Calculated properties

We ran r²SCANh on Cl3 Y1 (C2/m, no. 12) and found that its computed band-gap energy is 6.10 eV.
We ran HSEsol on rock-salt CoO and found that its computed band-gap energy is 3.39 eV.
We ran optB88-vdW on Hg1 O4 S1 (Pmn2_1, no. 31) and found that its computed band-gap energy is 1.38 eV. In experiments on it, the band gap is 4.13 eV (298 K, UV-Vis-NIR transmittance).
When spinel ZnCr2Se4 is calculated with PBE0, the computed band-gap energy is 1.81 eV. In the lab, it shows an optical gap of 1.28 eV (spinel, optical measurement).
When cubic double perovskite Ba2MgWO6 (using the r²SCAN-relaxed structure) is calculated with evGW0, the computed band-gap energy is 5.05 eV.
When spinel ZnCr2O4 is calculated with RPBE, the computed band-gap energy is 1.67 eV.
We ran QSGW on Ba1 Hg1 S2 (Pmc2_1, no. 26) (geometry from r2SCAN plus rVV10 nonlocal correlation) and found that its computed band-gap energy is 2.60 eV.
When S1 Se1 Zr1 (P3m1, no. 156) (geometry from r2SCAN plus rVV10 nonlocal correlation) is calculated with PBE0, the computed band-gap energy is 1.95 eV. Experiment gives S1 Se1 Zr1 (P-3m1) a band gap of 1.46 eV (single crystal, n-type, approximate).
We ran BLYP on wurtzite ZnO (P63mc) and found that its computed band-gap energy is 0.82 eV. In experiments on ZnO (P63mc), the band gap is 3.2 eV (bulk).
When rock-salt SrO (Fm-3m) (on the r2SCAN structure) is calculated with an optimally tuned hybrid with spin-orbit coupling, the computed band-gap energy is 5.73 eV. As measured, SrO (Fm-3m) has a band gap of 5.9 eV (rock-salt).
When beta-Ga2O3 (C2/m, no. 12) is calculated with r²SCANh, the computed band-gap energy is 4.03 eV. Experimentally, it has a band gap of 4.85 eV (beta, monoclinic).
We ran optB88-vdW on H3 Li1 O6 Se2 (Pc, no. 7) and found that its computed band-gap energy is 4.18 eV. In experiments on it, the optical gap is 4.9 eV (single crystal, 293 K, optical absorption edge).
When alpha-NaVO3 (C2/c) is calculated with r²SCANh, the computed band-gap energy is 4.59 eV. When it is measured, the band gap is 3.1 eV (powder, 295 K, diffuse reflectance).
We ran HSE06+D3 on rutile NiF2 (P42/mnm) (remark: D3 may have made this false) and found that its computed band-gap energy is 5.98 eV. In experiments on it, the band gap is 9.0 eV.
We ran G0W0 from r²SCAN, plus r²SCAN's shift by spin-orbit coupling on Cd1 Cs1 Se3 Y1 (Cmcm, no. 63) (geometry from r2SCAN plus rVV10 nonlocal correlation) and found that its computed band-gap energy is 3.64 eV. In experiments on Cd1 Cs1 Se3 Y1 (Cmcm), the optical gap is 2.54 eV (for light along the 11.1 Å axis, at an unstated temperature, by optical absorption, on a single crystal).
We ran r²SCAN0 on KBO2 (R-3c) and found that its computed band-gap energy is 7.01 eV.
When Bi1 I1 O4 (Pca2_1, no. 29) (geometry from r2SCAN plus rVV10 nonlocal correlation) is calculated with PBE0, the computed band-gap energy is 4.25 eV. When it is measured, the optical gap is 3.27 eV (indirect, hydrothermal photocatalyst powder, UV-vis diffuse reflectance Tauc).
We ran G0W0 from r²SCAN on Ag1 O3 Ta1 (R3c, no. 161) (using the r²SCAN-relaxed structure) and found that its computed band-gap energy is 3.65 eV.
When perovskite NdGaO3 is calculated with PBE0 (remark: 4f levels left out), the computed band-gap energy is 6.33 eV. In experiments on it, the band gap is 3.8 eV (single crystal).
We ran r²SCAN+rVV10 on geikielite (MgTiO3) (R-3, no. 148) and found that its computed band-gap energy is 4.06 eV. When it is measured, the band gap is 3.7 eV (geikielite).
When wolframite-type MnMoO4 is calculated with B3LYP, the computed band-gap energy is 3.00 eV.
We ran PBEsol-1/2 on rock-salt EuSe (Fm-3m) (on the r2SCAN+rVV10 structure) and found that its computed band-gap energy is 0.00 eV. When it is measured, the band gap is 1.8 eV (NaCl structure, 4f7 to 4f6(5d6s)1 gap).
When rock-salt SrSe (geometry from r2SCAN plus rVV10 nonlocal correlation) is calculated with LC-ωPBE, the computed band-gap energy is 7.71 eV. Experiment gives it an optical gap of 3.73 eV (NaCl type, 300 K, absorption edge).
We ran HSE06 on B12 H10 O24 Zn1 (P2_1/c, no. 14) and found that its computed band-gap energy is 7.89 eV.
When Ba3 Gd2 P4 S16 (Pbcn, no. 60) is calculated with HSEsol, the computed band-gap energy is 3.35 eV.
We ran HSE06 on Ag1 In3 K2 Se6 (C2/c, no. 15) (geometry from r2SCAN plus rVV10 nonlocal correlation) and found that its computed band-gap energy is 2.10 eV.
We ran r²SCAN0 on As2 Br3 Cd4 (Pa-3, no. 205) and found that its computed band-gap energy is 2.75 eV.
When TlSe-type TlInSe2 (geometry from r2SCAN plus rVV10 nonlocal correlation) is calculated with G0W0 from r²SCAN, the computed band-gap energy is 1.58 eV. In experiments on it, the band gap is 1.18 eV (300 K, optical absorption edge).
When tausonite (SrTiO3) is calculated with HSE06, the computed band-gap energy is 3.35 eV. When it is measured, the band gap is 3.2 eV (298 K).
We ran HSE06 on livingstonite HgSb4S8 (geometry from r2SCAN plus rVV10 nonlocal correlation) and found that its computed band-gap energy is 1.74 eV. When it is measured, the band gap is 1.68 eV (powder, diffuse reflectance absorption edge).
When NaAsSe2 (Pbca) (on the r2SCAN+rVV10 structure) is calculated with r²SCANh, the computed band-gap energy is 1.73 eV. When NaAsSe2 (Pc) is measured, the band gap is 1.75 eV (powder, optical absorption edge).
We ran HSE06 on AgCd2GaS4 (Pmn21) and found that its computed band-gap energy is 2.23 eV. Experimentally, it has a band gap of 2.15 eV (300 K).